DFT results

With DFT-HSE06, we obtain for a freestanding sheet of HfSSe (remark: doubtful) an E_vac − E_VBM of 6.37 eV.

Calculations on an aluminum substitutional on germanium (Al_{Ge}) in α-germanium monosulfide (12.5% Al) with rev-vdW-DF2 yield an a-axis length of 10.07 Å, a b lattice parameter of 3.633 Å, a unit-cell edge length c of 4.528 Å, a mean dopant-site bond length (CN = 3) of 2.389 Å and a lattice volume change on a per-atom basis of -0.973 %.

Calculations on a freestanding sheet of rhombohedral GeBiSbSe4 (#160) (1 layer) with r2SCAN+rVV10 (remark: doubtful) yield an E_vac − E_VBM of 4.88 eV.

With MACE-MPA-0 (machine-learned potential), we obtain for a (100)-oriented monoclinic GeSiN2O surface (#4) (9.6 Å film) a specific surface energy of 1.59 J m-2.

Calculations on a phosphorus substitutional on sulfur (P_{S}) (site 1 of 2) in orthorhombic lithium hydrogen sulfide (#26) (1 in 8) with DFT-PBEsol yield a net spin magnetic moment per cell of 1 μB and a maximum local spin moment of 0.283 μB.

With revPBE, we obtain for the (100) surface of PtCuAl4 (I422) (12.1 Å film) a calculated band gap E_g of 0.00 eV.

Calculations on a (10-10)-oriented 6H-zinc sulphide surface (7.8 Å film) with DFT (LDA) (remark: doubtful: it includes the strain energy of another functional's geometry) yield a specific surface energy of 1.05 J m-2.

With DFT (LDA), we obtain for hexagonal LaCrGe3 (#194) an electronic DOS in a window of about ±0.4 eV centered on the Fermi energy of 0.457 states/eV per atom, a spin polarization near E_F of -3.77 % and a maximum local spin moment of 1.240 μB. When it is measured, the ordered moment is 1.25 μB (hexagonal BaNiO3-type, for Cr).

Calculations on neutral antisite indium on the aluminum sublattice (In_{Al}) (site 1 of 2) in orthorhombic InAl2N3 (#36) (24-atom cell) with DFT-r2SCAN yield an average outward relaxation of the first-neighbor shell around the defect of 0.184 Å and a displacement d_max of the most displaced host atom of 0.228 Å.

Calculations on a silver substitutional on iron (Ag_{Fe}) (next to 4 Fe, 4 Ni and 4 Pt) in tetragonal Fe5Co2Pt2Ni (#123) (20% Ag) with DFT-PBEsol (remark: doubtful) yield a unit-cell edge length c of 16.86 Å.

With AM05, we obtain for a (110)-oriented tetragonal Mn3Zn2Al surface (#123) (5.8 Å film) (remark: doubtful: it includes the strain energy of another functional's geometry) a specific surface energy of 2.26 J m-2.

Calculations on rhombohedral MnBi2Se2Te2 (#166) with DFT (LDA) yield a CBM effective mass of 0.69 m_0.

Calculations on a phosphorus substitutional on oxygen (P_{O}) (next to 2 Hf) in orthorhombic Ba3HfTi2O9 (#35) (1 in 18) with BLYP yield a net spin magnetic moment per cell of 1 μB and a maximum local spin moment of 0.558 μB.

With PET-OMat-S (machine-learned potential), we obtain for the (010) surface of InGaSb2 (Cm) (11.4 Å film) a specific surface energy of 0.21 J m-2.

Calculations on an aluminum substitutional on magnesium (Al_{Mg}) in rhombohedral Mg3Ni3As4 (#160) (1 in 9) with DFT-PBEsol yield an a-axis length of 8.003 Å, a unit-cell edge length c of 9.783 Å, a mean dopant-site bond length (CN = 8) of 2.685 Å and a lattice volume change on a per-atom basis of -0.538 %.

With DFT-PBEsol, we obtain for Fe substituting for Ni in L10 CoNi (P4/mmm) (12.5% Fe) an a-axis length of 2.431 Å, a unit-cell edge length c of 3.530 Å, a mean dopant-site bond length (CN = 12) of 2.458 Å and a lattice volume change on a per-atom basis of 0.611 %.

Calculations on Ge7Si3 (R3m) with PBE+rVV10L (remark: doubtful: it includes the strain energy of another functional's geometry) yield a heat of formation of 0.03 eV atom⁻¹.

With PET-OMat-S (machine-learned potential), we obtain for monoclinic Si3Sn2Ge (#8) a B_0 of 58 GPa.

With DFT-r2SCAN, we obtain for a film, in (110) orientation, of indium(III) arsenide (about 9 Å thick, with Sb for the outermost As) an electron affinity (EA) of 3.74 eV.

With r2SCAN+D3(BJ), we obtain for a (11-20)-oriented trigonal ordered Ga0.5Al0.5N surface (#156) (4.8 Å film) (remark: doubtful: it includes the strain energy of another functional's geometry) a specific surface energy of 2.52 J m-2.

Calculations on orthorhombic CoPt2Ni2 (#44) with PW91 yield an electronic DOS in a window of about ±0.2 eV centered on the Fermi energy of 1.320 states/eV per atom, a spin polarization near E_F of -61.90 % and a maximum local spin moment of 1.819 μB.

Calculations on a film, in (111) orientation, of PtNi3 (about 8 Å thick, with Ge for the outermost Pt) with DFT-PBEsol yield a calculated band gap E_g of 0.00 eV.

With DFT-r2SCAN, we obtain for B substituting for C in Ta3AlC2 (P63/mmc) (1 in 16) (remark: doubtful: it includes the strain energy of another functional's geometry) a substitution energy E_sub of 0.24 eV.

Calculations on the (11-20) surface of NaCuCl2 (P3m1) (6.1 Å film) with r2SCAN+D3(BJ) yield a specific surface energy of 0.16 J m-2.

With DFT-PBE, we obtain for a neutral Te vacancy (site 2 of 5) in a sheet of BiSb3SeTe5 (20-atom cell) (remark: doubtful) an electron affinity (EA) of 4.33 eV.

With DFT-PBE, we obtain for a (100)-oriented orthorhombic Ga2AlAs2Sb surface (#44) (6.3 Å film) a specific surface energy of 0.58 J m-2.

With DFT (LDA), we obtain for the (110) surface of CSi4 (C2/m) (4.8 Å film) a WF of 4.76 eV.

Calculations on monoclinic KH2N with DFT-r2SCAN yield a calculated band gap E_g of 2.77 eV.

With DFT-PBEsol, we obtain for a neutral manganese-site vacancy (V_{Mn}) in orthorhombic lithium manganese(III) oxide (#70) (32-atom cell, from the pure elements) an E_f of 1.97 eV.

Calculations on the (11-20) surface of LiNiO6I (P312) (7.5 Å film) with vdW-DF2 yield a WF of 7.27 eV.

With r2SCAN+rVV10, we obtain for a (11-20)-oriented rhombohedral ZnInAlS4 surface (#160) (9.9 Å film) an E_vac − E_VBM of 6.01 eV.

Calculations on a (001)-oriented B27 titanium monosilicide surface (9.9 Å film) with DFT-r2SCAN yield a WF of 4.13 eV.